Compound; Space group; System; measured; Method; Result
monoclinic Li11Ni2N5; Cm; -; -; r2SCAN; net moment 0.00 μB per atom
tetragonal Mn4AgAu; P4/mmm; -; -; r2SCAN; computed band gap 0.00 eV
CsBF4; Pnma; -; density = 3.305 g/cm³ (barite type); PBEsol; density 3.42 g/cm³
LaBiNi2O6; C2/m; -; -; r2SCAN+rVV10; "density 6.70 g/cm³; energy above competing phases 157 meV/atom; cohesive energy 5.11 eV/atom"
monoclinic LiAlSeBr2; Cc; gap: HSE06, wavelength: 589, thickness: 500; -; r2SCAN with independent particles and HSE06's gap; electronic permittivity by independent particles 3.56
trigonal yttrium oxyfluoride (YOF); P-3m1; -; YOF (R-3m): band gap = 7.2 eV (powder); HSE06+D3; computed band gap 6.68 eV
orthorhombic Cs2ZrSe3; Cmcm; -; -; HSE06; computed least direct gap 2.14 eV
orthorhombic Pb2MnNbO6; I2_12_12_1; -; -; r2SCAN+rVV10; volume 13.5 Å³ per atom